* Gd12Fe2In3 in I4/mmm: PBE+U magnetic moment 5.15 μB per atom
* MnFeGe$_{2}$ in P6/mmm, No. 191, +1% biaxial strain in the (0001) plane: PBE magnetic moment 0.74 μB per atom
* potassium chromium disulfide in R$\bar{3}$m, No. 166, -2.4% biaxial strain in the (0001) plane: LDA magnetic moment 0.75 μB per atom
* awaruite (Ni$_{3}$Fe), at 2.5 GPa: r2SCAN magnetic moment 1.31 μB per atom [measured: Ni3Fe (Cu3Au type, Pm-3m) at ambient pressure: saturation moment per atom = 1.2 μB (0 K, ordered state)]
* HfVCSi in R3m, No. 160: LDA magnetic moment 0.02 μB per atom
* PdFe in Pm$\bar{3}$m, No. 221: PBE (remark: not the ground state) magnetic moment 1.73 μB per atom [measured: Fe0.5Pd0.5 (alloy, Fm-3m): saturation moment per atom = 1.604 μB]
* antiperovskite Co$_{3}$ZnN: r2SCAN magnetic moment 0.74 μB per atom
* rhombohedral BiFeO3 in R3c, at 4 GPa: PBE magnetic moment 0.00 μB per atom [measured: BiFeO3 (perovskite): saturation moment per atom = 0.01 μB (in a saturating field, 5 K, weak ferromagnetism of canted antiferromagnet, epitaxial film, SQUID magnetometry)]